Calculated properties

Within WC, Nb2CN (P3m1) (remark: doubtful: it includes the strain energy of another functional's geometry) is found to have a formation energy from the elements of -0.96 eV atom⁻¹.
AgCuAuSn (#216) was studied in WC, where its formation energy from the elements equals 0.04 eV atom⁻¹.
Within DFT (LDA), In2TeSe (R3m) is found to have a formation energy from the elements of -0.39 eV atom⁻¹.
cubic double perovskite ScPb2TaO6 was studied in DFT-PBE, where its formation energy from the elements equals -2.33 eV atom⁻¹.
Within SevenNet-l3i5 (machine-learned potential), GaN (gallium nitride) (#194) (remark: doubtful: it includes the strain energy of another functional's geometry) is found to have a formation energy from the elements of -0.13 eV atom⁻¹. As measured, GaN (P63mc) has a formation enthalpy of -37.7 kcal/mol (standard heat of formation extracted from N2 equilibrium pressure curve, equilibrium N2 pressure).
Within SCAN, W2Re2S3Se5 (P3m1) (remark: doubtful: it includes the strain energy of another functional's geometry) is found to have a formation energy from the elements of -0.37 eV atom⁻¹.
GaAlNSb (#160) was studied in DFT (LDA), where its formation energy from the elements equals -0.25 eV atom⁻¹.
Within PET-MAD-S 1.6 (machine-learned potential), HgZnSSe (#156) is found to have a formation energy from the elements of -0.55 eV atom⁻¹.
TaNbP2 (#44) was studied in PET-OMAD-S (machine-learned potential), where its formation energy from the elements equals -1.07 eV atom⁻¹.
Within DFT-PBE, BaY2Zr (#187) is found to have a formation energy from the elements of 0.23 eV atom⁻¹.
Within MACE-MPA-0 (machine-learned potential), rhombohedral potassium niobate (relaxed from R3m) is found to have a formation energy from the elements of -2.60 eV atom⁻¹. Experimentally, KNbO3 (orthorhombic perovskite, Amm2) has a formation enthalpy of -1336 kJ/mol (powder, 298 K, oxide melt solution calorimetry with thermochemical cycle).
Within DFT-r2SCAN, In2GaAl2P5 (#160) is found to have a formation energy from the elements of -0.52 eV atom⁻¹.